Calculated properties

MgCdSn2O6 (space group R3); DFT-PBE; computed minimum vertical band gap 1.699 eV
TiZrO4 (space group P-4m2); PBE0; computed minimum vertical band gap 4.751 eV [expt.: TiZrO4 (alloy, Pbcn): band gap 3.65 eV (diffuse reflectance at room temperature)]
dibismuth triselenide (space group Pnma, #62), -4.5% biaxial strain in (010), no Poisson relaxation; PBE+D3(BJ); computed minimum vertical band gap 0.647 eV [expt.: unstrained Bi2Se3 (quintuple-layer structure, R-3m): band gap 0.3 eV (ARPES)]
ordered WS1.75Se0.25 (space group Pm, #6), under uniaxial strain of -0.5% in the [010] direction; PBE+D3(BJ); computed minimum vertical band gap 1.344 eV
LiAgP2S6 (space group C2, #5), (010) biaxial strain, ε = -0.5%; HSE06@PBE; computed minimum vertical band gap 2.681 eV
KCaCO3F (space group P-6m2, #187), (0001) biaxial strain, ε = -3.6%; HSE06@PBE; computed minimum vertical band gap 6.280 eV
InGa2As3 (space group Imm2, #44); DFT-PBEsol (remark: doubtful: the gap is so narrow that the bands may be crossed or inverted); computed minimum vertical band gap 0.030 eV
HfZr2SiO8 (space group I-4, #82), P = 15 GPa; HSE06@PBE; computed minimum vertical band gap 6.426 eV
Li2PbTa2O7 (space group I4/mmm, #139); HSE06@PBE; computed minimum vertical band gap 4.707 eV
ditantalum pentoxide (space group Pbam, #55); HSE06@PBE; computed minimum vertical band gap 4.830 eV [expt.: Ta2O5 (Amm2): band gap 4.0 eV (powder, diffuse reflectance)]
SrMgSe2 (space group R-3m), +0.75% biaxial strain in the (0001) plane; HSE06@PBE; computed minimum vertical band gap 3.200 eV
Ba3B2As4 (space group P2_12_12_1, #19), P = 8 GPa; HSE06@PBE; computed minimum vertical band gap 0.817 eV
ordered AlTe0.5Se0.5 (space group R3m, #160); r2SCANh; computed minimum vertical band gap 2.277 eV
ordered Sn0.5Si0.5C (space group P-4m2, #115), +1% biaxial strain in (100), no Poisson relaxation; DFT-PBEsol; computed minimum vertical band gap 1.908 eV
SnSi2Ge3 (space group P3m1, #156); r2SCAN+rVV10 (remark: doubtful: the gap is so narrow that the bands may be crossed or inverted); computed minimum vertical band gap 0.103 eV
tetragonal barium metatitanate (space group P4mm, #99); PBE0; computed minimum vertical band gap 4.523 eV [expt.: smallest direct gap 3.05 eV (298 K, optical absorption)]
PbGeO2 (space group Cm, #8); rev-vdW-DF2; computed minimum vertical band gap 1.696 eV
elpasolite cesium sodium indium chloride, (001) biaxial strain, ε = -0.8%; HSE06@PBE; computed minimum vertical band gap 4.572 eV [expt.: unstrained Cs2NaInCl6 (Fm-3m): optical gap 4.9 eV (powder, UV-vis absorption)]
InBN2 (space group P3m1, #156); revPBE; computed minimum vertical band gap 0.744 eV
wurtzite lithium fluoride, (11-20) biaxial strain, ε = +2%; PBE0@PBE; computed minimum vertical band gap 10.58 eV [expt.: unstrained LiF (Fm-3m): band gap 13.7 eV (single crystal, direct)]
orthorhombic La2TiO5; r2SCANh; computed minimum vertical band gap 4.887 eV
SnGe2O6 (space group C222, #21); DFT (LDA); computed minimum vertical band gap 2.232 eV
CuPt-ordered InGaP2 (space group R3m), -1.5% biaxial strain in the (0001) plane; GLLB-SC; computed minimum vertical band gap 1.593 eV [expt.: unstrained Ga0.5In0.5P (CuPt-ordered, R3m): band gap 1.85 eV (298 K, ordered alloy, smallest gap observed)]
ordered Si0.5Ge0.5 (space group P-6m2, #187); GW (G0W0 from PBE); computed minimum vertical band gap 1.106 eV
SnPtS4 (space group P2/m, #10), (100) biaxial strain, ε = +1%; DFT (LDA); computed minimum vertical band gap 0.831 eV
InGaPSb (space group Pmm2, #25), (001) biaxial strain, ε = -1%; B3PW91 (remark: doubtful: the run may have ended in a false, metastable or unconverged electronic or spin state); computed minimum vertical band gap 0.278 eV
Ba3ZrHf2O9 (space group P4/mmm, #123), (001) biaxial strain, ε = -0.5%; HSE06@PBE; computed minimum vertical band gap 5.445 eV
LiICl2 (space group R-3m, #166), P = 3 GPa; HSE06@PBE; computed minimum vertical band gap 2.831 eV
B3 beryllium selenide; LDA (VWN); computed minimum vertical band gap 4.043 eV [expt.: smallest direct gap 5.5 eV (zincblende, direct gap at zone centre)]
cubic potassium hexachlorotellurate(IV), P = 1 GPa; B3LYP; computed minimum vertical band gap 3.841 eV
Ba4Hf3ZrO10S2 (space group P4mm), -1% biaxial strain in the (001) plane; DFT-PBE; computed minimum vertical band gap 2.443 eV
TiSnS4 (space group I-4m2, #119), P = 4.5 GPa; rSCAN; computed minimum vertical band gap 0.649 eV